Calculated properties

| Compound | Symmetry | Case | experiment | Theory | Remark | Result |
|---|---|---|---|---|---|---|
| alpha-Ta | - | external pressure of 1.5 GPa | Ta (Im-3m) at ambient pressure: electron–phonon coupling constant = 0.7 (empirical, from tunnelling and Tc data) | DFT-r2SCAN | - | electron-phonon coupling constant λ 1.004; electrons' mean free path at 300 K 3.442 nm |
| ScYN$_{2}$ | P$\bar{4}$m2 | - | - | PBE0 | - | calculated band gap 3.66 eV |
| hexagonal ZnS | - | (0001) plane strained biaxially by +2.25% | - | PET-OMat-S (machine-learned potential) | - | energy relative to the unstrained cell 9.067 meV/atom; mean in-plane stress, positive in tension 2.993 GPa |
| Zr$_{2}$CN | P4/nmm | (2,2) superlattice | - | PET-OMat-S (machine-learned potential) | - | volume 12.6 Å³/atom |
| ordered NbZr$_{0.5}$Ti$_{0.5}$N$_{2}$ | P4mm | - | - | SevenNet-l3i5 (machine-learned potential) | - | bulk modulus 234 GPa |
| ordered In$_{0.5}$Sc$_{0.5}$N | P3m1 | - | - | DFT-PBE | - | volume 15.2 Å³/atom |
| AlBaGeH | P3m1 | (0001) plane strained biaxially by +2% | - | HSE06@PBE | - | calculated band gap 1.05 eV |
| beta-Sn | - | external pressure of 2 GPa | - | GFN1-xTB (tight binding) | - | lowest optical phonon at the zone centre (negative if imaginary) -53.62 cm⁻¹ |
| IrRhCu6 | P-6m2 | - | - | MACE-MPA-0 (machine-learned potential) | - | elastic constant C44 42.17 GPa; Poisson's ratio (Hill average) 0.359; longitudinal speed of sound in a polycrystal 4.478 km/s; transverse speed of sound in a polycrystal 2.097 km/s; elastic Debye temperature 301.7 K |
| Zn$_{2}$CdS$_{3}$ | I$\bar{4}$m2 | - | - | DFT-PBEsol | - | elastic constant C33 96.60 GPa; elastic constant C44 36.60 GPa; Poisson's ratio (Hill average) 0.334; longitudinal speed of sound in a polycrystal 4.908 km/s; transverse speed of sound in a polycrystal 2.450 km/s; elastic Debye temperature 296.6 K |
| beta-brass (ZnCu) | Pm$\bar{3}$m | (111) plane strained biaxially by -2% | - | DFT-PBEsol | - | density of states within about 0.2 eV of the Fermi level 0.239 states/eV per atom; mean Fermi velocity 13.03 10⁵ m/s; Drude plasma energy (mean over directions) 9.812 eV; Drude plasma energy (in the basal plane) 9.830 eV; Drude plasma energy (along c) 9.775 eV; resistivity times mean free path, ρλ (mean over directions) 6.972 10⁻¹⁶ Ω m² |
| rock-salt ScSb | Fm-3m | - | - | DFT-PBEsol | - | electron-phonon coupling constant λ 0.116; electrons' mean free path at 300 K 25.59 nm |
| TlYSe$_{2}$ | R$\bar{3}$m | - | - | GLLB-SC | - | calculated smallest direct gap 2.983 eV |
| CaSe | P6$_{3}$/mmc | - | CaSe (NaCl type, Fm-3m): band gap = 3.85 eV (single crystal, 2 K, indirect, X conduction band to Γ valence band) | DFT-PBEsol | - | calculated band gap 2.30 eV |
| MoAu3 | Fm-3m | - | - | WC | not the ground state | largest spin moment on one atom 0.530 μB |
| BeLiAs | P4/nmm | - | - | DFT (LDA) | - | calculated smallest direct gap 1.296 eV |
| CuAu-I Ga$_{0.5}$Al$_{0.5}$As | - | under biaxial strain of +2.4% in the (110) plane, other dimensions fixed | - | DFT-HSE06 | - | calculated smallest direct gap 1.489 eV |
| delta-SnAu | - | - | resistivity = 11.1 μΩ cm (298 K) | DFT-r2SCAN | - | phonon-limited resistivity at 300 K 12.0 μΩ cm |
| PbLu$_{3}$C | Pm$\bar{3}$m | - | - | PET-OMAD-S (machine-learned potential) | - | longitudinal speed of sound in a polycrystal 3.799 km/s; transverse speed of sound in a polycrystal 2.272 km/s; elastic Debye temperature 270.3 K |
| rutile SnO$_{2}$ | - | (001) plane strained biaxially by -0.8% | unstrained SnO2 (P42/mnm): volume = 11.97 Å³/atom (diffraction) | DFT-PBEsol | - | volume 12.1 Å³/atom |
| sudburyite (PdSb) | P63/mmc | +2% biaxial strain in the (0001) plane | - | PET-OMAD-S (machine-learned potential) | - | energy relative to the unstrained cell 6.983 meV/atom; mean in-plane stress, positive in tension 2.708 GPa |
| NaCl-type BaSe | - | (001) plane strained biaxially by +0.75% | unstrained BaSe (Fm-3m): bulk modulus = 41.5 GPa | DFT-PBEsol | - | bulk modulus 38 GPa |
| sphalerite-type CdTe | - | (001) plane strained biaxially by -1.2% | unstrained CdTe (F-43m): volume = 34.01 Å³/atom (diffraction) | DFT-PBEsol | - | volume 33.9 Å³/atom |
| ZnSiO$_{3}$ | R$\bar{3}$c | - | - | DFT-PBEsol | - | hole mass (harmonic mean over directions) 1.666 m_e; shear modulus (Hill average) 41.51 GPa; Young's modulus (Hill average) 112.2 GPa; elastic constant C11 250.6 GPa; elastic constant C12 133.5 GPa |